First-principles data

Hg6Se5Te (P3m1), constrained to the Cd6Se5Te lattice by PBE => arithmetic mean of the Voigt and Reuss shear moduli 12.18 GPa, Young's modulus (Voigt–Reuss–Hill average) 33.61 GPa, elastic tensor component C11 63.65 GPa, elastic tensor component C12 41.96 GPa, elastic tensor component C13 33.19 GPa, elastic tensor component C33 75.11 GPa
GaSb (R-3m) by PBE => arithmetic mean of the Voigt and Reuss shear moduli 26.33 GPa, Young's modulus (Voigt–Reuss–Hill average) 65.40 GPa, elastic tensor component C11 78.08 GPa, elastic tensor component C12 23.58 GPa, elastic tensor component C13 21.78 GPa, elastic tensor component C33 90.18 GPa; vs lab value: GaSb (F-43m): shear modulus 34.2 GPa (isotropic average of measured elastic constants), Young's modulus 85 GPa (polycrystal, 298 K)
diamond cubic Si (Fd-3m) by PBE => arithmetic mean of the Voigt and Reuss shear moduli 62.66 GPa, Young's modulus (Voigt–Reuss–Hill average) 152.0 GPa, total energy per atom referenced to the hexagonal diamond (lonsdaleite) phase -11.30 meV per atom, Poisson's ratio (Hill) 0.213, Vickers hardness predicted by an empirical model 9.462 GPa; vs lab value: shear modulus 66.7 GPa (298 K, Voigt-Reuss-Hill average), Young's modulus 161 GPa (polycrystal, approximate value), Poisson's ratio 0.223 (isotropic average of measured elastic constants), Knoop hardness 1150 kgf/mm² (cubic, 298 K)
epsilon-InSe by revPBE+D3 => arithmetic mean of the Voigt and Reuss shear moduli 16.43 GPa, Young's modulus (Voigt–Reuss–Hill average) 42.37 GPa, elastic tensor component C11 60.75 GPa, elastic tensor component C12 25.13 GPa, elastic tensor component C13 20.45 GPa, elastic tensor component C33 50.32 GPa
Sc2O2Se (I4/mmm) by MACE-MPA-0 (machine-learned potential) => arithmetic mean of the Voigt and Reuss shear moduli 30.00 GPa, Young's modulus (Voigt–Reuss–Hill average) 80.53 GPa, elastic tensor component C11 213.2 GPa, elastic tensor component C12 46.99 GPa, elastic tensor component C13 29.46 GPa, elastic tensor component C33 144.8 GPa
GaVO4 (Cmmm) by CHGNet 0.3.0 (machine-learned potential) => arithmetic mean of the Voigt and Reuss shear moduli 63.79 GPa, Young's modulus (Voigt–Reuss–Hill average) 168.3 GPa, maximum phonon frequency at Γ (simulation cell) 735.5 cm^-1, Poisson's ratio (Hill) 0.319, aggregate compressional wave velocity V_P 6.947 km s⁻¹, polycrystalline transverse sound velocity 3.579 km s⁻¹
HgZn4S5 (I-4m2) by MACE-MPA-0 (machine-learned potential) => arithmetic mean of the Voigt and Reuss shear moduli 26.98 GPa, Young's modulus (Voigt–Reuss–Hill average) 71.20 GPa, elastic tensor component C11 110.5 GPa, elastic tensor component C12 28.77 GPa, elastic tensor component C13 56.02 GPa, elastic tensor component C33 89.51 GPa
Cd6SSe2Te3 (P3m1) by PET-OMat-S (machine-learned potential) => arithmetic mean of the Voigt and Reuss shear moduli 14.13 GPa, Young's modulus (Voigt–Reuss–Hill average) 37.90 GPa, elastic tensor component C11 61.97 GPa, elastic tensor component C12 29.41 GPa, elastic tensor component C13 26.52 GPa, elastic tensor component C33 68.19 GPa
CdSn3Te4 (Pm-3m) by PBE => arithmetic mean of the Voigt and Reuss shear moduli 23.45 GPa, Young's modulus (Voigt–Reuss–Hill average) 59.24 GPa, elastic tensor component C11 104.6 GPa, elastic tensor component C12 10.22 GPa, elastic tensor component C44 14.09 GPa, maximum phonon frequency at Γ (simulation cell) 123.7 cm^-1
TiTa2NbC4 (C2/m) by PET-MAD-S 1.6 (machine-learned potential) => arithmetic mean of the Voigt and Reuss shear moduli 165.7 GPa, Young's modulus (Voigt–Reuss–Hill average) 405.8 GPa, Poisson's ratio (Hill) 0.224, aggregate compressional wave velocity V_P 6.670 km s⁻¹, polycrystalline transverse sound velocity 3.976 km s⁻¹, elastic-constant Debye temperature T_D 590.9 K
wurtzite SiGe by Tersoff (force field) => arithmetic mean of the Voigt and Reuss shear moduli 56.95 GPa, Young's modulus (Voigt–Reuss–Hill average) 140.1 GPa, energy relative to the P-6m2 phase -2.25 meV per atom, Poisson's ratio (Hill) 0.230, Vickers hardness predicted by an empirical model 8.600 GPa, aggregate compressional wave velocity V_P 6.425 km s⁻¹
Cd2ZnN2 (I4/mmm) by PET-MAD-S 1.6 (machine-learned potential) => arithmetic mean of the Voigt and Reuss shear moduli 40.30 GPa, Young's modulus (Voigt–Reuss–Hill average) 108.2 GPa, elastic tensor component C11 198.5 GPa, elastic tensor component C12 77.30 GPa, elastic tensor component C13 64.52 GPa, elastic tensor component C33 222.0 GPa
YHg (R-3m) by PET-OMat-S (machine-learned potential) => arithmetic mean of the Voigt and Reuss shear moduli 22.52 GPa, Young's modulus (Voigt–Reuss–Hill average) 59.36 GPa, relative energy E_rel vs. the CsCl-type polymorph 134.7 meV per atom, Poisson's ratio (Hill) 0.318, aggregate compressional wave velocity V_P 3.141 km s⁻¹, polycrystalline transverse sound velocity 1.623 km s⁻¹
Mg5STe4 (I4/mmm) by PET-MAD-S 1.6 (machine-learned potential) => arithmetic mean of the Voigt and Reuss shear moduli 30.38 GPa, Young's modulus (Voigt–Reuss–Hill average) 74.34 GPa, elastic tensor component C11 91.28 GPa, elastic tensor component C12 25.32 GPa, elastic tensor component C13 27.22 GPa, elastic tensor component C33 65.59 GPa
α-CsSnBr3 by PET-MAD-S 1.6+D3(BJ) (machine-learned potential) => arithmetic mean of the Voigt and Reuss shear moduli 9.91 GPa, Young's modulus (Voigt–Reuss–Hill average) 25.98 GPa, elastic tensor component C11 51.58 GPa, elastic tensor component C12 8.56 GPa, elastic tensor component C44 5.55 GPa, Poisson's ratio (Hill) 0.311
O3-NaCoO2 by revPBE => arithmetic mean of the Voigt and Reuss shear moduli 84.60 GPa, Young's modulus (Voigt–Reuss–Hill average) 210.4 GPa, elastic tensor component C11 296.2 GPa, elastic tensor component C12 86.12 GPa, elastic tensor component C13 67.77 GPa
fcc Ag by MACE-MPA-0 (machine-learned potential) => arithmetic mean of the Voigt and Reuss shear moduli 26.23 GPa, Young's modulus (Voigt–Reuss–Hill average) 71.15 GPa, elastic tensor component C11 100.4 GPa, elastic tensor component C12 73.52 GPa, elastic tensor component C44 40.99 GPa, Poisson's ratio (Hill) 0.356; vs lab value: shear modulus 30.3 GPa (293 K, isotropic aggregate), Young's modulus 82.7 GPa (fcc), C11 124 GPa (single crystal, 300 K), C12 89.7 GPa (single crystal, 293 K, isothermal), C44 46.1 GPa (A1, single crystal, 298 K, adiabatic), Poisson's ratio 0.37 (fcc)
cuprite (Cu2O) by LDA (remark: doubtful) => arithmetic mean of the Voigt and Reuss shear moduli 3.12 GPa, Young's modulus (Voigt–Reuss–Hill average) 9.31 GPa, elastic tensor component C11 176.5 GPa, elastic tensor component C12 160.4 GPa, elastic tensor component C44 1.46 GPa, Poisson's ratio (Hill) 0.491; vs lab value: shear modulus 10.35 GPa (cuprite), Young's modulus 30.12 GPa (cuprite), C11 126.1 GPa (cuprite, 293 K), C12 105 GPa (cuprite, simple cubic, quoted earlier experiment), C44 10.9 GPa (4 K, ultrasonic pulse echo), Poisson's ratio 0.453 (Cu2O type, 293 K, Hill average from single-crystal elastic constants, ultrasonic pulse)
cubic RbCdCl3 (Pm-3m), on the lattice of CsCdCl3 by PBE => arithmetic mean of the Voigt and Reuss shear moduli 12.38 GPa, Young's modulus (Voigt–Reuss–Hill average) 32.22 GPa, elastic tensor component C11 47.85 GPa, elastic tensor component C12 16.71 GPa, elastic tensor component C44 10.61 GPa
HfZr5N6 (C2/m) by PET-OMAD-S (machine-learned potential) => arithmetic mean of the Voigt and Reuss shear moduli 137.3 GPa, Young's modulus (Voigt–Reuss–Hill average) 347.2 GPa
YLaAl2O6 (P-3m1) by MACE-MPA-0 (machine-learned potential) => arithmetic mean of the Voigt and Reuss shear moduli 35.48 GPa, Young's modulus (Voigt–Reuss–Hill average) 98.58 GPa, elastic tensor component C11 149.7 GPa, elastic tensor component C12 137.6 GPa, elastic tensor component C13 133.7 GPa, elastic tensor component C33 268.8 GPa
Sr2NF (R-3m) by PBE => arithmetic mean of the Voigt and Reuss shear moduli 32.46 GPa, Young's modulus (Voigt–Reuss–Hill average) 81.20 GPa, elastic tensor component C11 118.3 GPa, elastic tensor component C12 32.27 GPa, elastic tensor component C13 27.65 GPa
Co3Ge2 (P-6m2) by r2SCAN (remark: doubtful) => arithmetic mean of the Voigt and Reuss shear moduli 54.02 GPa, Young's modulus (Voigt–Reuss–Hill average) 145.2 GPa, elastic tensor component C11 233.9 GPa, elastic tensor component C12 124.4 GPa, elastic tensor component C13 93.36 GPa, elastic tensor component C33 311.2 GPa
wurtzite HgS, starting prototype: wurtzite by PET-OMat-S (machine-learned potential) => arithmetic mean of the Voigt and Reuss shear moduli 16.01 GPa, Young's modulus (Voigt–Reuss–Hill average) 43.40 GPa, elastic tensor component C11 72.08 GPa, elastic tensor component C12 42.43 GPa, elastic tensor component C13 34.64 GPa, elastic tensor component C33 84.26 GPa
wurtzite InP by WC => arithmetic mean of the Voigt and Reuss shear moduli 31.99 GPa, Young's modulus (Voigt–Reuss–Hill average) 82.96 GPa, elastic tensor component C11 114.1 GPa, elastic tensor component C12 50.08 GPa, elastic tensor component C13 37.70 GPa; vs lab value: InP (F-43m): shear modulus 34 GPa, Young's modulus 89 GPa
PdAg2Cu3Sn2 (Pm) by PET-OMAD-S (machine-learned potential) => arithmetic mean of the Voigt and Reuss shear moduli 38.97 GPa, Young's modulus (Voigt–Reuss–Hill average) 105.1 GPa, Poisson's ratio (Hill) 0.349, aggregate compressional wave velocity V_P 4.092 km s⁻¹, polycrystalline transverse sound velocity 1.973 km s⁻¹, elastic-constant Debye temperature T_D 264.5 K
MgZnTe2 (R3m) by PBEsol => arithmetic mean of the Voigt and Reuss shear moduli 16.07 GPa, Young's modulus (Voigt–Reuss–Hill average) 42.75 GPa, elastic tensor component C11 66.72 GPa, elastic tensor component C12 29.81 GPa, elastic tensor component C13 27.20 GPa
Ti3Cr2N5 (C2/m) by MACE-MPA-0 (machine-learned potential) => arithmetic mean of the Voigt and Reuss shear moduli 119.1 GPa, Young's modulus (Voigt–Reuss–Hill average) 306.0 GPa
ZnIn2S4 (I-4) by PET-OMAD-S (machine-learned potential) => arithmetic mean of the Voigt and Reuss shear moduli 18.38 GPa, Young's modulus (Voigt–Reuss–Hill average) 47.00 GPa, elastic tensor component C11 47.01 GPa, elastic tensor component C12 31.48 GPa, elastic tensor component C13 27.10 GPa, elastic tensor component C33 53.09 GPa
BaCa2PbS (P4/mmm) by WC => arithmetic mean of the Voigt and Reuss shear moduli 22.76 GPa, Young's modulus (Voigt–Reuss–Hill average) 56.63 GPa, elastic tensor component C11 85.82 GPa, elastic tensor component C12 18.41 GPa, elastic tensor component C13 7.51 GPa, elastic tensor component C33 93.28 GPa
Sc2GaN3 (P-3m1), on the lattice of Sc2AlN3 by SevenNet-l3i5 (machine-learned potential) => arithmetic mean of the Voigt and Reuss shear moduli 101.4 GPa, Young's modulus (Voigt–Reuss–Hill average) 265.5 GPa, elastic tensor component C11 408.0 GPa, elastic tensor component C12 169.2 GPa, elastic tensor component C13 128.1 GPa, elastic tensor component C33 428.2 GPa
galena (PbS) (Fm-3m) by r2SCAN => arithmetic mean of the Voigt and Reuss shear moduli 33.53 GPa, Young's modulus (Voigt–Reuss–Hill average) 84.93 GPa, elastic tensor component C11 146.3 GPa, elastic tensor component C12 17.79 GPa, elastic tensor component C44 21.01 GPa; vs lab value: shear modulus 32.6 GPa (galena), Young's modulus 71.5 GPa (galena), C11 127 GPa (galena, single crystal, 298 K), C12 29.8 GPa (300 K), C44 23 GPa (300 K)